Simulation summary

Compound	Symmetry	System	Functional	Average volume per atom [Å3/atom]	lab value
rock salt ScBi	Fm-3m, #225	-	r²SCAN	27.2	-
orthorhombic GeSi2O6	C222, #21	under biaxial strain of +3% in the (010) plane	rigid-ion Morse (force field)	15.3	-
ScGaAl2N4	Cm	at 5 GPa	PBEsol	11.4	-
MoPt2-type VNi2	-	+2% [100] uniaxial strain	r²SCAN	11.2	unstrained VNi2 (Immm): volume 11.57 Å³/atom (diffraction)
Cu2PbP2Cl2	Fmm2	-	PBE	23.5	-
Pb2ZrRuO6	Pmm2	-	LDA	13.0	-
trigonal BaAg2O2	P-3m1, #164	-	PBEsol	16.9	-
orthorhombic MgW	Cmmm, #65	-	LDA	16.3	MgW (P2/c): volume 32.58 Å³/atom (diffraction)
TlGaSeTe	P4mm	at 4 GPa	PBEsol	22.9	-
rock salt MgO	-	under biaxial strain of +3% in the (111) plane	CHGNet 0.3.0 (machine-learned potential)	10.0	unstrained MgO (Fm-3m): volume 9.35 Å³/atom (300 K, diffraction)
trigonal TiSnS2Se2	P3m1, #156	-	rev-vdW-DF2	23.0	-
rhombohedral Ge2SSe	R-3m, #166	pressurized to 6 GPa	PET-OMAD-S (machine-learned potential)	18.7	-
tetragonal HfNb3O8	P-42m, #111	-	SevenNet-l3i5 (machine-learned potential)	11.1	-
orthorhombic Co4HfTiGe4	Cmmm, #65	-	PBEsol	13.8	-
hexagonal LaPbP	P-6m2, #187	-	PBE	27.5	-
tetragonal LaC2	I4/mmm	at 4 GPa	SevenNet-0 (machine-learned potential)	16.4	LaC2 (I4/mmm) at ambient pressure: volume 16.95 Å³/atom (diffraction)
monoclinic InAlN2	Cm, #8	-	PBEsol	12.8	-
tetragonal SrLaCuO4	I4mm, #107	under biaxial strain of +3% in the (001) plane	r²SCAN	13.6	-
tetragonal CdZn3O2Te2	P-4m2, #115	-	MACE-MPA-0 (machine-learned potential)	20.5	-
tetragonal Cd5S3Se2	I-4m2, #119	-	r²SCAN	26.7	-
monoclinic MnZnBr4	P2/m, #10	-	rev-vdW-DF2	25.8	-
rhombohedral K2TeCl3Br3	R3m, #160	-	PBEsol	30.8	-
hexagonal W4MoN5	P-6m2, #187	-1% [0001] uniaxial strain	MACE-MPA-0 (machine-learned potential)	9.8	-
trigonal GeSi3C3Sn	P3m1, #156	-	GFN1-xTB (tight binding)	14.0	-